Simulation summary

Calculations on lithium metavanadate (space group Pbcn) with a fit to the RPA's screening (on r2SCAN's bands) yield an inverse range of the screening of 1.34 Å⁻¹.
Calculations on platinum diiodide (space group Im-3m) with DFT-HSE06 yield a calculated least direct gap of 0.79 eV and a calculated band gap with spin-orbit coupling of 0.84 eV.
Calculations on the lithium magnesium aluminum fluoride LiMgAlF6 (space group P312) (temperature: 300) with DFT-PBEsol yield a lattice thermal conductivity in its best direction at 300 K by the Boltzmann equation in PBEsol of 6.78 W/(m K), a mean lattice thermal conductivity with one isotope of each element at 300 K by the Boltzmann equation in PBEsol of 6.61 W/(m K), a share of the heat-carrying phonons' scattering that is by four-phonon collisions at 300 K by the Boltzmann equation in PBEsol of 6.0 %, a free path beyond which half of the heat is carried at 300 K by the Boltzmann equation in PBEsol of 15.9 nm, a lattice thermal conductivity along a at 300 K by the Boltzmann equation in PBEsol of 6.48 W/(m K) and a lattice thermal conductivity along b at 300 K by the Boltzmann equation in PBEsol of 6.48 W/(m K).
Calculations on GaCuTeSe (space group Pmm2) with DFT-HSE06 yield a calculated least direct gap of 0.54 eV. When GaCuTeSe (I-42d) is measured, the band gap is 1.5 eV (film, optical transmittance and reflectance).
With DFT-HSE06, we obtain for Sr2RuPbC24H24Cl8 (space group P-1) a calculated band gap of 1.77 eV.
With DFT-HSE06, we obtain for HfV4O12 (space group Pbcn) a calculated band gap of 4.12 eV.
With DFT-HSE06, we obtain for CoSbSe (space group P2_13) a calculated least direct gap of 1.35 eV.
With r2SCAN+DMFT at 600 K, paramagnetic, with an assumed rate for phonons, we obtain for the copper rhodium oxide Cu3Rh4O8 (space group R-3m) (double counting: following, bands: r2scan, kelvin: 600) (remark: with mostly assumed scattering) a resistivity at 600 K by DMFT of 741 μΩ cm and a Seebeck coefficient at 600 K by DMFT of 74 μV/K.
Calculations on ULi4O2N2 (space group Im-3m) with DFT-HSE06 yield a calculated least direct gap of 1.78 eV, a density of 5.13 g/cm³ and an energy above competing phases of 146 meV/atom.
With DFT-r2SCAN, we obtain for rock-salt lutetium monotelluride (space group Fm-3m) a bulk modulus of 72 GPa.
Calculations on the strontium iron titanium oxide Sr2FeTiO6 (space group Fm-3m) with DFT-r2SCAN yield a ratio of the second-greatest to the greatest of the three principal plasma energies of 0.99, a share of sunlight that a flat surface absorbs of 68 %, a transmittance of daylight through a film 10 nm thick of 73 %, a plasmonic quality −ε1/ε2 at 633 nm of 0.00, a reflectance at 633 nm of 16 % and a redness a* less yellowness b* of 12.
With DFT-r2SCAN, we obtain for the zirconium tantalum nitride Zr6TaN7 (space group R-3) a bulk modulus of 274 GPa.
Calculations on fluorite-type PtGa2 (space group Fm-3m) with Meep, on r2SCAN yield a wire-grid extinction ratio at 365 nm of 25.7 dB and a wire-grid transmittance at 365 nm of 65 %.
With r2SCAN+rVV10, we obtain for the thallium gallium iodide TlGa2I3 (space group P2_1/m) a density of 5.86 g/cm³, an energy above competing phases of 100 meV/atom and a cohesive energy of 2.55 eV/atom.
Calculations on CrNdOSe2 (201) (space group C2/m) with DFT-r2SCAN yield a surface energy of 0.72 J/m².
Calculations on the magnesium zinc antimonide MgZnSb4 (space group P2_1/c) with r2SCAN+rVV10 yield a density of 4.87 g/cm³, an energy above competing phases of 55 meV/atom and a cohesive energy of 2.56 eV/atom.
Calculations on the scandium magnesium boride ScMgB4 (space group Immm) with DFT-r2SCAN yield a shear modulus of 169 GPa and a Young's modulus of 383 GPa.
Calculations on AuAlGeTe4 (space group I-4) (temperature: 600, bands: hse06, carriers: holes, doping: 19) with strained cells' levels (r2SCAN, without spin-orbit coupling) yield a holes' deformation potential of 2.5 eV.
With phonons at Γ and the response to a field (r2SCAN), we obtain for InAuSiTe4 (space group I-4) (temperature: 900, bands: hse06, carriers: electrons, doping: 19) a static permittivity, as AMSET was given it of 13.9 and a polar phonon's effective energy of 17 meV.
Calculations on the cesium mercury scandium telluride CsHgScTe3 (space group Cmcm) (temperature: 300, bands: hse06, carriers: holes, doping: 19) with strained cells' levels (r2SCAN, without spin-orbit coupling) yield a holes' deformation potential of 2.5 eV.
Calculations on Mg7Si8O24 (space group C2/m) with DFT-r2SCAN yield a formation energy of -2.94 eV per atom.
Calculations on Ti5Si2C3 MAX phase with DFT-PBEsol yield a formation energy of -0.90 eV per atom.
Calculations on Pt2Ag5H4 (space group Cmmm) (spin-orbit: if heavy) with the Boltzmann equation for a metal (on r2SCAN's electron-phonon coupling, with PBEsol's spin-orbit correction) yield a phonon-limited resistivity at 300 K in r2SCAN, with any correction for spin-orbit coupling of 5.53 μΩ cm, a phonon-limited resistivity at 300 K along the best direction of 3.73 μΩ cm, a ratio of the highest to the lowest resistivity by direction of 18.18, a mean free path of electrons at 300 K in r2SCAN, with any correction for spin-orbit coupling of 31.1 nm, a Drude lifetime of the electrons at 300 K in r2SCAN, with any correction for spin-orbit coupling of 27.8 fs and a resistivity at 300 K of a square wire 8 nm wide in r2SCAN, with any correction for spin-orbit coupling of 17.1 μΩ cm.
With G0W0 from r2SCAN, with spin-orbit coupling where it matters, averaged at 300 K, over all directions, we obtain for niobium trisulfide-I a mean electron mass by G0W0 of 0.64 mₑ.
Calculations on silicon monosulfide (space group Cmc2_1) with r2SCAN+D4 yield a volume of 22.3 Å³ per atom.
With strained cells' stresses (r2SCAN), we obtain for Bi8Sn2CuCo9Zr10 (space group P-4) (temperature: 900, bands: hse06, carriers: electrons, doping: 19) a longitudinal modulus, as AMSET was given it of 221 GPa.
Calculations on Cd4MgLi2SiTe8 (space group I-4m2) (bands: hse06, direction: fastest, kelvin: 300, field: 100, length: 50) with ensemble Monte Carlo (on r2SCAN's valleys corrected by HSE06) yield a maximum drift velocity of electrons of 0.88 10⁷ cm/s, a field at which electrons reach 90% of their maximum velocity of 33 kV/cm, a fall of the electrons' velocity between the field of its maximum and twice that field of 17 %, a drift velocity of electrons at 100 kV/cm of 0.76 10⁷ cm/s, a mean energy of electrons at 100 kV/cm of 0.300 eV and a mean velocity of electrons over their first 50 nm at 100 kV/cm of 1.21 10⁷ cm/s.
Calculations on the (11-1) surface of KV4O10F (space group Cm) with DFT-r2SCAN yield a surface energy of 0.27 J/m².
With Boltzmann equation in PET-MAD, on a structure that the potential relaxed and DFT didn't, we obtain for the calcium tungsten rhenium oxide Ca2WRe2O12 (space group C2/c) (temperature: 300) a share of the lattice thermal conductivity that is tunnelling between modes at 300 K by the Boltzmann equation in a learned potential of 26.94 %, a share of the heat-carrying phonons' scattering that is by four-phonon collisions at 300 K by the Boltzmann equation in a learned potential of 6.5 %, a free path beyond which half of the heat is carried at 300 K by the Boltzmann equation in a learned potential of 15.0 nm, a lattice thermal conductivity along a at 300 K by the Boltzmann equation in a learned potential of 1.31 W/(m K), a lattice thermal conductivity along b at 300 K by the Boltzmann equation in a learned potential of 1.54 W/(m K) and a lattice thermal conductivity along c at 300 K by the Boltzmann equation in a learned potential of 1.26 W/(m K).
Calculations on Pd3P4S2 (space group Pbca) with HSE06+D3 yield a volume of 16.8 Å³ per atom.
With DFT-PBEsol, we obtain for intermetallic CaZn (space group Pm-3m) a density of 3.71 g/cm³, an energy above competing phases of 12 meV/atom and a states at Fermi level of 0.64 per eV per atom. When CaZn (CrB type, Cmcm) is measured, the density is 3.23 g/cm³ (X-ray density, X-ray diffraction).
Calculations on the nickel iron gallium telluride NiFe2GaTe2 (space group P6_3/mmc) (double counting: fixed, bands: r2scan, kelvin: 600, wavelength: 5000) with r2SCAN+DMFT at 600 K with no U on the anions and a fixed double counting, paramagnetic, from the conductivity under 0.5 eV yield a plasma energy of the conductivity under 0.5 eV by DMFT of 3.10 eV.